{"compound": "NaAg₂AlBr₆", "space_group": "Fm3̄m", "method": "PBEsol", "remark": "doubtful", "harmonic mean of the directional hole effective masses [m_0]": 1.125}
{"compound": "W3Si5C8", "space_group": "P3m1", "method": "vdW-DF2", "remark": "doubtful: it includes the strain energy of another functional's geometry", "formation energy from the elements [eV per atom]": 0.15}
{"compound": "MoTe2", "system": "sheet, +0.8% biaxial strain in its plane", "method": "mBEEF", "vacuum work function [eV]": 4.88}
{"compound": "silicon tetrachloride", "space_group": "I4̄3m", "system": "at 2 GPa", "method": "LDA", "electron effective mass m* [m_0]": 0.76}
{"compound": "L10 FeNi", "space_group": "P4/mmm", "method": "r2SCAN", "cell volume per atom [Å3/atom]": 11.1, "measured": "volume = 11.49 Å³/atom (diffraction)"}
{"compound": "Ni₂AgAl₃", "space_group": "P3m1", "method": "EAM (force field)", "remark": "doubtful: it relaxed to a cell whose proportions differ from the given one's by over 8%", "isotropic shear modulus μ (Hill approximation) [GPa]": 37.40, "Young's modulus E in the Hill approximation [GPa]": 100.2, "c11 [GPa]": 160.7, "c12 [GPa]": 79.27, "c13 [GPa]": 70.03, "c33 [GPa]": 174.0}
{"compound": "Ag₂CuAl", "space_group": "P4/mmm", "method": "r2SCAN", "frequency of the lowest Γ-point optical mode (negative values denote imaginary frequencies) [cm-1]": 84.44}
{"compound": "YMn2SnSi", "space_group": "I4mm", "method": "PBEsol", "total magnetic moment per atom [μ_B/atom]": 0.00}
{"compound": "In2Ga2PSb3", "space_group": "P3m1", "system": "at 6 GPa", "method": "r2SCAN0", "remark": "doubtful", "computed band gap [eV]": 0.48}
{"compound": "Au2GaAsSe4", "space_group": "I-4", "method": "PET-OMat-S+D3(BJ) (machine-learned potential)", "formation energy from the elements [eV per atom]": -0.03}
{"compound": "VCu₃", "space_group": "Pm3̄m", "system": "in the VIr₃ lattice", "method": "WC", "computed band gap [eV]": 0.00}
{"compound": "Co₁₁Si₅", "space_group": "Pm3̄m", "method": "HSE06", "cell volume per atom [Å3/atom]": 10.8}
{"compound": "FeCo₆Ge", "space_group": "P6̄m2", "method": "r2SCAN", "total magnetic moment per atom [μ_B/atom]": 1.60}
{"compound": "Cu₄ZnHgGe₂S₂Se₆", "space_group": "Cm", "system": "+3% equibiaxial strain in (001)", "method": "r2SCAN", "largest Zn–ligand distance in the first coordination shell [Å]": 2.552, "perpendicular strain ε⊥ along the (001) normal [%]": -2.268}
{"compound": "Cu₃AuSn₆", "space_group": "R3̄m", "method": "HSE06", "formation energy from the elements [eV per atom]": 0.00}
{"compound": "Pb₃ZrTiSnO₉", "space_group": "Cm", "method": "PET-OMAD-S (machine-learned potential)", "cell volume per atom [Å3/atom]": 13.5}